1. Ga6PAs5 [P3m1, no. 156]: GGA-PBEsol compression modulus 72 GPa
2. NaLi5Sb2 [P3m1]: GGA-PBEsol compression modulus 28 GPa
3. zincblende HgSe [F-43m, no. 216]: PET-OMat-S (machine-learned potential) compression modulus 39 GPa; vs measured: bulk modulus 50 GPa
4. CoPtAuCu [Pmm2]: EAM (force field) compression modulus 187 GPa
5. TaWTi6C8 [P2/m]: GFN1-xTB (tight binding) compression modulus 280 GPa
6. BaCaSn2O6 [Fm-3m, no. 225]: rigid-ion Morse (force field) compression modulus 156 GPa
7. HfTiO4 [Pmc21, no. 26]: GGA-PBEsol compression modulus 46 GPa; vs measured: HfTiO4 (columbite-type (alpha-PbO2), disordered cations, Pbcn): bulk modulus 147 GPa (ceramic, 300 K, high-pressure x-ray diffraction)
8. YInSi2O7 [C2, no. 5]: GGA-PBEsol compression modulus 147 GPa